Computed values

According to SCAN, carborundum [P-6m2] has a volume of 9.0 Å³/atom. In experiments on SiC (R3m), the volume is 10.33 Å³/atom (diffraction).
According to LDA, CdZnO2 [P-4m2] (+1.5% shear strain between [110] and [001]) has a mean distance to the nearest neighbour of 2.010 Å, a shortest distance from Zn to its first shell of neighbours of 1.959 Å and a longest distance from Zn to its first shell of neighbours of 1.961 Å.
According to PBE, FePt<sub>2</sub>Ni<sub>9</sub> [P4/mmm] has an energy of formation of -0.07 eV/atom.
According to mBJ, Cd4HfSnO8 [P2/m] has a mean electron mass of 0.32 m_e.
At the PBE level, Hf5C2N3 [R-3m] shows a lattice constant a of 3.243 Å, a lattice constant c of 39.65 Å, a density of 13.22 g/cm³, a mean distance to the nearest neighbour of 2.277 Å, a shortest distance from N to its first shell of neighbours of 2.262 Å and a longest distance from N to its first shell of neighbours of 2.328 Å.
At the PBEsol level, Cs2I6Pd [Fm-3m] (+1% uniaxial strain along [110]) shows a density of 5.385 g/cm³, a mean distance to the nearest neighbour of 2.966 Å, a shortest distance from Pd to its first shell of neighbours of 2.686 Å, a longest distance from Pd to its first shell of neighbours of 2.688 Å and a mean transverse strain of -0.355 %.
According to rigid-ion Morse (force field), GeSi<sub>2</sub>O<sub>6</sub> [C2] (+1% uniaxial strain along [100]) has a volume of 13.8 Å³/atom.
According to PBE, PdAg<sub>4</sub>Cd<sub>2</sub>Zn [R-3m] has a theoretical band gap of 0.00 eV.
According to PBE+D4, cubic double perovskite Sr<sub>2</sub>AlSbO<sub>6</sub> (at 5 GPa) has a mean electron mass of 0.31 m_e.
At the LDA level, TaMoSe4 [P-6m2] (+2.4% biaxial strain in the (0001) plane) shows a theoretical band gap of 0.00 eV.
According to r2SCAN, strontium tin oxide [Imma] has a volume of 13.3 Å³/atom. Measurements on SrSnO3 (Pnma) find a volume of 13.13 Å³/atom (diffraction).
According to PBEsol, tungsten monophosphide [I4<sub>1</sub>md] has an energy of formation of -0.45 eV/atom.